Calculated properties

Calculations on MoVC [P3m1] with DFT-r2SCAN yield a Debye characteristic temperature from elastic data of 660.8 K.
Calculations on MAX-phase Ti2AlN (biaxially strained by -3% in the (0001) plane) with DFT-PBEsol yield a strain component in the direction normal to (0001) of 1.839 %.
Calculations on Ca3SbCl3 [Pm-3m] with HSE06@PBE yield a calculated minimum direct band gap of 2.757 eV.
Calculations on Ag [Fm-3m] with DFT-r2SCAN yield a bulk modulus B0 of 104 GPa. Experimentally, it has a bulk modulus of 101 GPa.
Calculations on B4 MgSe with PET-OMAD-S (machine-learned potential) yield a lowest optical-branch frequency at the BZ center (negative for an imaginary mode) of 41.89 cm⁻¹.
With DFT-PBEsol, we obtain for ZrAgCuAl [P4mm] (on the lattice of TiAgCuAl) a basal-plane ρλ of 7.424 10⁻¹⁶ Ω m² and a bulk resistivity × MFP, c direction of 16.65 10⁻¹⁶ Ω m².
With DFT-PBEsol, we obtain for α-MoB2 [P6/mmm] a V/N of 8.6 Å³ per atom. When it is measured, the volume is 8.27 Å³/atom (diffraction).
With DFT-PBEsol, we obtain for Ga2AlN3 [I-4m2] a bulk modulus B0 of 193 GPa.